DFT results

formula	space group	case	functional	remark	result	lab value
MoNbC₂	P6̄m2, hexagonal	at 5 GPa	revTPSS	-	density of states within about 0.2 eV of the Fermi energy 0.417 states/eV per atom; mean carrier speed at the Fermi energy 4.308 10⁵ m/s	-
Mg₄Zn₃CdSe₈	C2, monoclinic	+4.5% uniaxial strain along [001]	PBEsol	-	hole conductivity effective mass (directional harmonic mean) 0.408 m_e; strain energy 7.389 meV atom⁻¹; longitudinal stress in uniaxial tension (+) or compression (−) 2.112 GPa	-
PtCuF₄	Immm, orthorhombic	+3% uniaxial strain along [100]	r2SCAN	-	magnetic moment 0.1 μB/atom	-
Ni3Zn3Ga2	Pmmm	-	SOGGA11	-	density of states within about 0.2 eV of the Fermi energy 0.516 states/eV per atom	-
UBiTe	P4/nmm, tetragonal	+3% biaxial strain in the (001) plane	rVV10	-	density of states within about 0.2 eV of the Fermi energy 1.513 states/eV per atom; near-EF spin polarization 86.05 %; largest single-site spin moment (m_max) 2.606 μ_B; strain energy 22.67 meV atom⁻¹; mean in-plane normal stress in the tension-positive convention 3.563 GPa	-
N	Cmcm, orthorhombic	at 4.5 GPa	HSE06+D3	-	calculated energy band gap 8.5 eV	N2 (Pa-3): optical gap 8.5 eV (film, 6 K, VUV absorption)
CuInSn₆	R3̄, rhombohedral	-3.6% uniaxial strain along [1-100]	optB88-vdW	-	atomic volume 27 Å3/atom	-
Mg₂ZnGe₂O₇	P4̄2₁m, tetragonal	-	MACE-MPA-0 (machine-learned potential)	-	min. optical phonon freq. at Γ (imag. as negative) -147.9 1/cm	-
Pd₅SnAs₂	Immm, orthorhombic	-	PBEsol	-	ΔEf -0.4 eV per atom	-
Ru₄NiAl₅	C2/m, monoclinic	-	LDA	-	calculated energy band gap 0.0 eV	-
MnWC₂	P6₃/mmc, hexagonal	on the lattice of MnWN2	LDA	-	density of states within about 0.2 eV of the Fermi energy 0.506 states/eV per atom; largest single-site spin moment (m_max) 0.000 μ_B	-
BeCaO₂	I4̄2d, tetragonal	-	r2SCAN	-	elastic constant C33 129.5 GPa; elastic constant C44 83.93 GPa; Hill-averaged Poisson ratio 0.321; polycrystalline longitudinal elastic wave velocity vl 8.014 km s⁻¹; transverse acoustic velocity vT in polycrystalline form 4.117 km s⁻¹; Debye temperature (elastic) 633.7 K	-
monoclinic LaTaO₄	-	-	M06-SX	-	calculated Eg (direct) 5.699 eV	-
Ba₅Se₄Te	I4/m, tetragonal	-	r2SCAN	doubtful	electron effective mass m* 0.42 m_e	-
MgHg₅Se₂Te₄	P3m1, trigonal	-	PBEsol	-	min. optical phonon freq. at Γ (imag. as negative) 14.28 1/cm	-
TeO₂	P4̄2₁m, tetragonal	-	GW (G₀W₀@HSE06)	-	calculated Eg (direct) 5.854 eV	TeO2 (alpha-TeO2 (paratellurite), P41212): smallest direct gap 3.79 eV (powder, diffuse reflectance spectroscopy)